DFT results

Q: What does r2SCAN, against HSE06's band edges give for H in an interstitial position in Cu₂SiSe₃ [Imm2]?
A: The donor level below the CBM is 0.34 eV, the acceptor level position above E_v is 0.18 eV, the energy separation between the deepest defect level and the nearest band edge is 0.18 eV and the formation energy of interstitial H⁺ with the Fermi level at the valence band maximum is 1.49 eV.

Task: estimate the r2SCAN+rVV10 result for Sr3TeSe2 [P-3m1].
Answer: bulk modulus 43 GPa

Task: estimate the r²SCAN result for Cd₂AlPaO₆ [P2₁/c].
Answer: formation energy -2.6 eV/atom

Q: What does r²SCAN give for Ni₂Cu₃Al₃ [R3̄m]?
A: The calculated density is 6.77 g/cm^3, the signed distance to the hull of all other phases (positive above) is 25 meV per atom, the cohesive energy (E_coh) is 4.38 eV/atom and the N(E_F) is 0.37 per eV per atom.

Q: What does HSE give for MgZnSiO4 [P4122]?
A: The formation energy is -2.5 eV/atom.

Q: What does r²SCAN give for Ag₅Al [P6̄2m]?
A: The V/N is 17 A^3/atom.

Task: estimate the r²SCAN result for a TiSi₂P₄(0001) slab [R3m].
Answer: surface energy 0.0 J m⁻²

Task: estimate the RPBE result for a Pd₂₇Te₅(110) slab [F4̄3m].
Answer: RPBE ΔE_ads(*O) 1.39 eV, RPBE adsorption energy of CO -1.66 eV and difference in adsorption energy (O minus CO) calculated with the RPBE functional 3.05 eV

Task: estimate the r2SCAN, against HSE06's band edges result for an Al-for-Si substitution in AgInSiSe₄ [I4̄].
Answer: acceptor level position above E_v 0.44 eV, energy separation between the deepest defect level and the nearest band edge 0.44 eV, peak emission energy E_em of the defect 1.61 eV and classical energy barrier to non-radiative capture at the defect 2.81 eV

Q: What does HSE give for LiB28N28 [P-1]?
A: The theoretical band gap is 1.3 eV.

Task: estimate the G0W0 from r2SCAN result for B₂₅C₆N₂₅ [Cm] (start: r²SCAN).
Answer: lowest direct r2SCAN+G0W0 bandgap 3.42 eV and r2SCAN-based G0W0 direct–fundamental gap difference 0.00 eV

Q: What does r2SCAN+rVV10 give for Rb5Ag42 [P-3]?
A: The formation energy is 0.0 eV/atom.

Task: estimate the the study of adsorption in HSE06+D4 (starting from r2SCAN's structures) result for a GaAlO₃(0001) slab [R3̄].
Answer: adsorption energy of fluorine from HSE06 with the D4 dispersion correction 1.39 eV

Q: What does r2SCAN+rVV10 give for Th2InSb [Fm-3m]?
A: The magnetic moment per atom is 0.0 Bohr magnetons per atom.

Task: estimate the r²SCAN result for Sr3Ru3O13 [P-1].
Answer: calculated density 4.85 g/cm^3, signed distance to the hull of all other phases (positive above) 21 meV per atom, cohesive energy (E_coh) 4.92 eV/atom and N(E_F) 0.27 per eV per atom

Task: estimate the r²SCAN result for a BaSrSiO₄(001) slab [Pnma].
Answer: ionization potential (IP) 4.5 eV

Task: estimate the r2SCAN+rVV10 result for CsGeSe2 [C2/m].
Answer: bulk modulus 17 GPa

Q: What does r2SCAN+rVV10 give for CsTlTe2 [I4/mcm]?
A: The modulus of rigidity is 10 GPa and the Young's modulus (Y) is 26 GPa.

Task: estimate the r²SCAN result for KSiB3 [R-3m].
Answer: ε_elec from r2SCAN 7.41

Task: estimate the r²SCAN result for a CuZnSi₃N₅(101) slab [P2₁].
Answer: surface energy 1.6 J m⁻²

Task: estimate the r²SCAN result for bismuth(III) phosphate [I4₁/amd].
Answer: V/N 13 A^3/atom
Experimentally, BiPO4 (P21/m) has a volume of 13.44 Å³/atom (diffraction).

Q: What does r²SCAN give for H in an interstitial position in LiCd₂AlTe₄ [I4̄]?
A: The binding energy (BE) of one additional H atom is -1.87 eV, the ΔV_rel(H_i) is 17.6 Å³ and the H-induced change in net cell magnetic moment (one atom added) is 1 μ_B.

Q: What does r2SCAN+rVV10 give for a Be₂AlSbTe₂(010) slab [Cc]?
A: The surface energy is 0.6 J m⁻².

Q: What does r²SCAN give for RhPt2Si6 [Immm]?
A: The magnetic moment per atom is 0.0 Bohr magnetons per atom.

Q: What does HSE give for V2W10O33 [P-1]?
A: The formation energy is -2.1 eV/atom.

Q: What does r²SCAN give for Ba₂HfS₅ [P1̄]?
A: The magnetic moment per atom is 0.0 Bohr magnetons per atom.

Q: What does r2SCAN+rVV10 give for Cs₂ZnSe₂ [C2/m]?
A: The formation energy is -1.1 eV/atom.

Q: What does r²SCAN give for SrHf2N3 [P-3m1]?
A: The formation energy is -1.7 eV/atom.

Q: What does HSE give for Ba₂GeN₂ [P4₂/mbc]?
A: The theoretical smallest direct band-gap energy E_g,dir is 0.31 eV and the theoretical SOC-corrected band gap is 0.28 eV.

Task: estimate the a learned potential, on a structure that the potential relaxed and DFT didn't result for Ca₇La₁₆BeSn₈O₄₈ [P1].
Answer: volume after relaxation with a machine-learning interatomic potential instead of DFT 14.07 A^3/atom, MLFF formation energy E_form of the MLFF-optimised structure without DFT re-optimisation -3.166 eV/atom and energy relative to competing phases from a machine-learning potential, on a geometry optimized with the potential but not with DFT 46 meV per atom

Q: What does r²SCAN give for a Fe2P-type Pt₂Ge(112̄1) slab [P6̄2m] (alternative termination) (remark: perhaps lowered by a distortion)?
A: The surface energy is 1.2 J m⁻².

Task: estimate the r²SCAN result for a La₄Si₂O₈NF(101̄) slab [P2₁].
Answer: surface energy 0.9 J m⁻²